According to DFT-r2SCAN, the Va_Bi⁰ defect in tetragonal scheelite bismuth orthovanadate (space group I41/a, no. 88) (periodic cell with 24 atoms) has a net spin magnetic moment per cell of 1 μ_B and a largest single-site spin moment (m_max) of 0.505 μ_B.

At the revTPSS level, a nanosheet of Al4NP3 (remark: doubtful: it includes the strain energy of another functional's geometry) shows a ΔEf of -0.14 eV per atom.

At the PET-OMat-S (machine-learned potential) level, the Sb_Mg defect (next to 1 S and 3 Te) in trigonal Mg3S2Te (space group P3m1, no. 156) (site fraction 1/12) shows a substitutional energy of 2.98 eV.

At the DFT (LDA) level, the P_N defect (site 2 of 2) in monoclinic C2Hf5N3 (space group C2/m, no. 12) (site fraction 1/9) (remark: doubtful: it includes the strain energy of another functional's geometry) shows a substitutional energy of 3.90 eV.

At the DFT-PBE level, the C_N defect (site 1 of 3) in monoclinic Hf2N5Zr3 (space group C2/m, no. 12) (doped with 20% carbon) shows a mean density of states in a window of roughly ±0.4 eV centred on EF of 0.285 states/eV per atom.

According to rev-vdW-DF2, a sheet of FeBr3 (space group R-3) (1 layer) has an average nearest-neighbour interatomic distance of 2.530 angstrom, a thickness t measured between outermost atomic centres of 2.951 angstrom and a lattice parameter a of 6.406 angstrom.

According to WC, a (11-20) slab of hexagonal CuIr (space group P-6m2, no. 187) (4.0 Å slab) has a vacuum work function of 4.52 eV.

At the DFT-HSE06 level, sulvanite Cu3S4V shows a calculated VBM–CBM gap of 2.04 eV. Experimentally, it has a band gap of 1.55 eV (powder, optical spectroscopy).

At the PBEsol+D3 level, a nanosheet of rhombohedral Al2SSe (space group R3m, no. 160) (1-layer slab) shows a calculated VBM–CBM gap of 1.94 eV.

At the DFT-PBE level, a (001) slab of orthorhombic Ag7Ca2 (space group Cmcm, no. 63) (7.1 Å slab) shows a vacuum work function of 4.00 eV.

At the DFT-r2SCAN level, In2GeSiO7 (space group Cm) (remark: doubtful: it includes the strain energy of another functional's geometry) shows a ΔEf of -2.19 eV per atom.

According to DFT-PBE, the (001) surface of TaNb2C3 (space group I4/mmm) (20.2 Å film) has a γ_surf of 1.45 J m-2.

According to DFT-PBEsol, monoclinic S2Se3TeZn6 (space group C2, no. 5) has an average distance d_avg from S to the 4 nearest atoms of 2.340 angstrom and an average distance d_avg from Te to the 4 nearest atoms of 2.591 angstrom.

According to rVV10, the Pb_Bi defect (site 7 of 8) in monoclinic Bi4S3Se3 (space group Pm, no. 6) (site fraction 1/16) has a lattice parameter a of 11.44 angstrom, a b of 4.130 angstrom, a c-axis lattice parameter of 11.79 angstrom, a mean dopant–neighbour distance over the 7 closest atoms of 3.095 angstrom and an atomic volume change ΔΩ/Ω0 of 0.199 %.

At the PBE0@PBE level, a nanosheet of 2H-lead diiodide (space group P-3m1, no. 164) (number of layers: 2) shows a calculated VBM–CBM gap of 3.83 eV. In the lab, bulk PbI2 (P-3m1) shows a band gap of 2.3 eV.

At the DFT (LDA) level, monoclinic MoTe4W (space group C2/m, no. 12) shows a calculated Eg^dir of 0.928 eV.

According to PBE+D3(BJ), a nanosheet of rhombohedral Hf3Se5Te (space group R3, no. 146) (number of layers: 2) (remark: doubtful: the gap is so narrow that the bands may be inverted) has a me* of 0.30 m0.

At the PET-OMat-S (machine-learned potential) level, cubic niobium(IV) carbide shows a volume of 11.4 Å3/atom. Measurements on NbC (Fm-3m) find a volume of 11.16 Å³/atom (diffraction).

According to DFT-PBEsol, a (110) slab of tetragonal CoFeNi (space group I4mm, no. 107) (5.2 Å slab) has a γ_surf of 2.75 J m-2.

According to PW91, a (110) slab of tetragonal niobium mononitride (NbN) (space group I41md, no. 109) (4.1 Å slab) has a vacuum work function of 2.93 eV. In experiments on NbN (phase not stated), the work function is 3.92 eV.

At the PBE0@PBE level, a (010) slab of monoclinic aluminium selenide (Al2Se3) (space group Cc, no. 9) (10.0 Å slab) shows a calculated VBM–CBM gap of 3.46 eV. Experiment gives bulk Al2Se3 (Cc) a band gap of 3.1 eV.

According to DFT-PBE, a (10-10) slab of NiAs-type chromium antimonide (10.4 Å slab) has an average nearest-neighbour interatomic distance of 2.725 angstrom, an extent of the slab's atomic coordinates along the surface normal of 9.294 angstrom and a shortest nearest-neighbor distance of 2.715 angstrom.

According to DFT-PBEsol, the (11-20) surface of InGaAlAs3 (space group P3m1) (4.1 Å film) has an IP of 5.36 eV.

At the revPBE level, a (100) slab of tetragonal CoIrNiSi6 (space group I4mm, no. 107) (5.8 Å slab) (remark: doubtful: it includes the strain energy of another functional's geometry) shows a γ_surf of 1.41 J m-2.

At the rev-vdW-DF2 level, a nanosheet of rhombohedral copper gallium oxide (CuGaO2) (space group R3m, no. 160) (1-layer slab) (remark: doubtful) shows a vacuum work function of 4.89 eV.

According to DFT-PBEsol, the Ca_Sc defect (site 1 of 2) in monoclinic In2N5Sc3 (space group C2/m, no. 12) (site fraction 1/9) has a lattice parameter a of 10.59 angstrom, a b of 3.245 angstrom, a c-axis lattice parameter of 7.909 angstrom, a mean dopant–neighbour distance over the 6 closest atoms of 2.365 angstrom and an atomic volume change ΔΩ/Ω0 of 1.542 %.

At the DFT-PBE level, a (110) slab of orthorhombic B2CoFe2Ni (space group Fmm2, no. 42) (5.3 Å slab) shows a net spin moment of 0.97 Bohr magnetons per atom.

At the DFT-PBE level, the (11-20) surface of BiSb (space group R3m) (9.0 Å film) shows an IP of 4.37 eV.

At the DFT-PBEsol level, a nanosheet of Hf2S2Se4Zr shows an average nearest-neighbour interatomic distance of 2.581 angstrom, a thickness t measured between outermost atomic centres of 3.236 angstrom, a lattice parameter a of 3.683 angstrom, a b of 19.10 angstrom, an average distance d_avg from Se to the 3 nearest atoms of 2.664 angstrom and an average distance d_avg from S to the 3 nearest atoms of 2.529 angstrom.

According to DFT-PBEsol, purple plague (Al2Au) (space group Fm-3m) has a mean density of states in a window of roughly ±0.2 eV centred on EF of 0.301 states/eV per atom and an average vF of 10.96 10⁵ m/s.

At the PBEsol+D3(BJ) level, a (010) slab of orthorhombic AlGeNa3Se (space group Ima2, no. 46) (6.9 Å slab) (remark: doubtful: it includes the strain energy of another functional's geometry) shows a γ_surf of 0.50 J m-2.

According to DFT-r2SCAN, the Hf_Sc defect (site 2 of 2) in orthorhombic InN5Sc4 (space group Immm, no. 71) (doped with 12.5% hafnium) has a calculated largest energy gap near the Fermi level of 1.001 eV and a calculated energy gap between occupied and unoccupied states of 0.000 eV.